[DFT (PBE)] Ta2WReB6 (Amm2): E_f = -0.5 eV per atom
[r2SCAN meta-GGA] Li2O6RuSb (Pnn2, #34): crystal density = 5.23 g cm⁻³, energy relative to competing phases = 17 meV atom⁻¹, cohesive energy (E_coh) = 4.55 eV per atom
[r2SCAN meta-GGA] Al2Pt (Pnma, #62): E_f = -0.9 eV per atom [measured: Al2Pt (Fm-3m): formation enthalpy -252 kJ/mol (quoted from the de Boer and Pretorius compilations)]
[r2SCAN meta-GGA] Li4SmHg3 (Cmcm): crystal density = 7.90 g cm⁻³, energy relative to competing phases = 76 meV atom⁻¹, total DOS at the Fermi energy = 0.54 per eV per atom
[DFT (PBEsol)] La4Ni3 (I-43d, #220): crystal density = 7.35 g cm⁻³, total DOS at the Fermi energy = 1.14 per eV per atom
[r2SCAN meta-GGA] CsSrCrUO6 (F-43m): site magnetic moment (max.) = 2.41 Bohr magnetons, μ_0M_s = 0.00 T, energy by which FM order is favored over the best competing order = -6 meV per magnetic atom
[r2SCAN meta-GGA] PtScF6 (P-1): crystal density = 5.31 g cm⁻³, energy relative to competing phases = 63 meV atom⁻¹, cohesive energy (E_coh) = 4.61 eV per atom
[DFT (PBE)] EuGaPt (Pnma, #62): site magnetic moment (max.) = 6.64 Bohr magnetons, μ_0M_s = 0.00 T, magnitude of the spin polarization at the Fermi level = 0.0 %, energy by which FM order is favored over the best competing order = -2 meV per magnetic atom
[r2SCAN meta-GGA] NiAs-type ScTe: V/N = 26 Å³/atom
[r2SCAN, calibrated] Tl2SnS3 (P21/m), element: Sn: ¹¹⁹Sn Mössbauer isomer shift = 1.18 mm/s
[HSE06 hybrid DFT] K2Pb2Se3 (I2_13, #199): theoretical E_gap = 1.6 eV
[DFT (PBE)] Y4Bi2Se3 (P-3m1): E_f = -1.4 eV per atom